DFT results

DFT (r2SCAN) predicts that trigonal ZrFeSbO6 [P312, no. 149] has a phonon MFP at 50% of cumulative κ_L at 300 K from the Boltzmann transport equation with r2SCAN of 55.1 nm and a 4ph scattering rate Γ_4ph normalised by the total rate for heat-carrying modes at 300 K (BTE with r2SCAN force constants) of 3.0 %.
DFT (r2SCAN) predicts that monoclinic Ir3NiO6 [P2/m, no. 10] has a shear modulus G of 88 GPa and a modulus of elasticity in tension of 235 GPa.
DD-RSH-CAM with spin-orbit coupling predicts that rhombohedral InSiTe3 [R-3, no. 148] has a calculated band gap of 1.2 eV.
r2SCAN with the coupling to phonons gives orthorhombic In3Pt4Sr2 [Cmce, no. 64] an electronic specific heat coefficient γ calculated with r2SCAN of 12.31 mJ/(mol K²).
Boltzmann equation in r2SCAN gives CdGaON [Pmn21] (temperature: 300) a BTE-calculated mean phonon thermal conductivity κ_ph at 300 K using the r²SCAN functional of 22.91 W m-1 K-1, a smallest principal value of the lattice thermal conductivity tensor at 300 K calculated with the r²SCAN functional of 16.9 W m-1 K-1, a κ_L anisotropy (max/min) at 300 K from the r²SCAN phonon BTE of 1.75, a r2SCAN BTE mode-averaged phonon linewidth normalized by frequency at 300 K of 0.84 % and a proportion of κ_L due to wave-like phonon tunnelling at 300 K (Boltzmann equation, r2SCAN) of 0.37 %.
r2SCAN+rVV10 gives triclinic ZnCu2GeTeS3 [P1, no. 1] (temperature: 300) a maximum directional lattice thermal conductivity at 300 K from the Boltzmann transport equation with r2SCAN of 7.29 W m-1 K-1, a direction-averaged phonon thermal conductivity of the isotopically pure crystal at 300 K from the Boltzmann transport equation with r2SCAN of 7.09 W m-1 K-1, a 4ph scattering rate Γ_4ph normalised by the total rate for heat-carrying modes at 300 K (BTE with r2SCAN force constants) of 12.7 %, a phonon MFP at 50% of cumulative κ_L at 300 K from the Boltzmann transport equation with r2SCAN of 146.3 nm, an a-axis lattice thermal conductivity at 300 K (r2SCAN, phonon BTE) of 6.79 W m-1 K-1 and a phonon thermal conductivity along b at 300 K from r²SCAN Boltzmann transport calculations of 7.21 W m-1 K-1.
DFT (r2SCAN) predicts that the cubic GaZn3Sc4 (321) surface [Im-3m, no. 229] has a surface formation energy of 1.6 J/m^2.
HSE06, on the structure from r2SCAN+U, of the electrons alone, at long wavelengths gives trigonal Nb6Mn3O11 [P-3m1, no. 164] a n_max − n_min of 0.257 and a refractive index n of 2.615.
DFT (r2SCAN) gives orthorhombic trihafnium tetranitride (Hf3N4) [Cmcm, no. 63] a net spin moment of 0.0 Bohr magnetons per atom.
r2SCAN+rVV10 gives rhombohedral Pb3Sb8 [R-3m, no. 166] a mean imaginary relative permittivity ε″ due to interband transitions in the 800–2500 nm range of 77.8, an average C_abs/V of a small sphere in water (λ = 700–1350 nm) of 1.9 μm² per μm³ and an average C_abs/V of a small sphere in water (λ = 400–700 nm) of 7.0 μm² per μm³.
r2SCAN+U gives β-diiron trioxide a calculated density of 5.07 g/cc and an energy above the lowest-energy combination of other phases of 39 meV per atom. Experiment gives Fe2O3 (hematite, R-3c) a density of 5200 kg/m³ (293 K).
DFT (r2SCAN) predicts that Mn4FeGe3 [P-31m] has a shear modulus G of 60 GPa and a modulus of elasticity in tension of 152 GPa.
DFT (r2SCAN) gives Cu2BeSnSe4 [I-4] (temperature: 600, carriers: electrons, doping: 19) an AMSET electron mobility along the second-best axis at 600 K of 260 cm²/Vs, a Fröhlich scattering fraction for electrons in the impurity-free crystal at 600 K of 91 %, an electron POP scattering rate at 600 K (undoped crystal) of 28.0 per ps, a μ_n from AMSET at 600 K and 10¹⁹ electrons/cm³ of 144 cm²/Vs, a σ (AMSET, n_e = 10¹⁹ cm⁻³, T = 600 K) of 231 S/cm and an n-type PF_max at 600 K (AMSET, best axis) of 19.3 μW/(cm K²).
DD-RSH-CAM with spin-orbit coupling predicts that orthorhombic Sn2CaO5 [Pbam, no. 55] has a calculated band gap of 5.3 eV.
DFT (PBEsol) predicts that tetragonal ThLa4Sb5 [I4/m, no. 87] has an atomic volume of 33 A^3/atom.
r2SCAN+rVV10 predicts that orthorhombic MgCaSrP2 [Cmc21, no. 36] has an a-axis lattice thermal conductivity at 300 K (r2SCAN, phonon BTE) of 4.48 W m-1 K-1, a phonon thermal conductivity along b at 300 K from r²SCAN Boltzmann transport calculations of 2.62 W m-1 K-1, a lattice thermal conductivity along the c axis at 300 K (BTE, r2SCAN) of 3.36 W m-1 K-1, a phonon MFP at 50% of cumulative κ_L at 300 K from the Boltzmann transport equation with r2SCAN of 36.3 nm, a direction-averaged phonon thermal conductivity of the isotopically pure crystal at 300 K from the Boltzmann transport equation with r2SCAN of 3.52 W m-1 K-1 and a 4ph scattering rate Γ_4ph normalised by the total rate for heat-carrying modes at 300 K (BTE with r2SCAN force constants) of 4.4 %.
DFT (r2SCAN) gives B2 RhY an atomic volume of 20 A^3/atom. Experimentally, RhY (Pm-3m) has a volume of 19.77 Å³/atom (diffraction).
Meep, on r2SCAN gives hexagonal Rh3YB2 [P6/mmm, no. 191] a wire grid polarizer contrast ratio at 248 nm of 28.9 dB and a pass-axis transmittance of the wire grid at 248 nm of 44 %.
strained cells' stresses (r2SCAN+rVV10) gives orthorhombic TaBa3Sb3O [Pnma, no. 62] a longitudinal elastic constant c_l (input to AMSET) of 40 GPa.
DFT (PBEsol) predicts that trigonal Zr5Te6 [P-3m1, no. 164] has a net spin moment of 0.0 Bohr magnetons per atom.
DFT (r2SCAN) gives the (11-20) surface of rhombohedral potassium hexafluoroosmate(V) (KOsF6) [R-3, no. 148] a surface formation energy of 0.1 J/m^2.
r2SCAN+rVV10 gives Ag2HgSiSe4 [I-4] an atomic volume of 25 A^3/atom.
DFT (r2SCAN) predicts that wurtz-stannite SnCdLi2S4 has a calculated direct band gap of 2.47 eV. In experiments on it, the band gap is 3.26 eV (powder, diffuse reflectance).
DFT (r2SCAN) gives Cd4ZnTe5 [I-4] (temperature: 300) a lattice thermal conductivity along the c axis at 300 K (BTE, r2SCAN) of 4.24 W m-1 K-1.
DFT (r2SCAN) gives cubic BiNiHf [F-43m, no. 216] a bulk modulus K of 117 GPa.
hybrid DFT (HSE06) predicts that Sc2Se3 [Fddd] has a calculated direct band gap of 1.47 eV. When it is measured, the band gap is 2.13 eV.
DFT (r2SCAN) predicts that hexagonal Ru6LuP4 [P-6m2, no. 187] has a calculated density of 9.89 g/cc, an energy above the lowest-energy combination of other phases of -1 meV per atom, a crystal binding energy relative to isolated atoms of 5.86 eV atom⁻¹ and a density of states at the Fermi level of 0.40 per eV per atom.
r2SCAN+rVV10 gives monoclinic MnNa2O3 [C2/m, no. 12] a shear modulus G of 80 GPa and a modulus of elasticity in tension of 197 GPa.
DFT (r2SCAN) predicts that orthorhombic AlInTi4N2 [Pmma, no. 51] has a calculated band gap of 0.0 eV.
r2SCAN+rVV10 gives the monoclinic SnTe3 (102) surface [P21/m, no. 11] a surface formation energy of 0.3 J/m^2.
DFT (PBEsol) predicts that NaCl-type scandium monobismuthide has an E_form of -0.7 eV atom⁻¹.
hybrid DFT (HSE06) gives orthorhombic Ga2BaSe4 [Cccm, no. 66] a calculated band gap of 2.8 eV.